Computed values

At the mBEEF level, La7Zn [Fm-3m] (remark: doubtful) shows an electronic density of states near the Fermi level (within about 0.2 eV) of 1.033 states/eV per atom. At the hybrid DFT (HSE06) level, AgCuIn2S4 [I-42m] shows a calculated band gap of 1.09 eV. When unstrained Cu2ZnSnS4 (I-4) is measured, the volume is 20.02 Å³/atom (293 K, diffraction). At the PET-OMat-S (machine-learned potential) level, Cu$_2$ZnSnS$_4$ (copper zinc tin sulphide) [#121] (uniaxially strained by +0.75% along [100]) shows a V/N of 20.4 Å³ per atom. At the hybrid DFT (HSE06) level, the cesium thallium tantalum oxide CsTl$_2$TaO$_4$ [#8] shows a calculated minimum direct energy gap of 4.426 eV.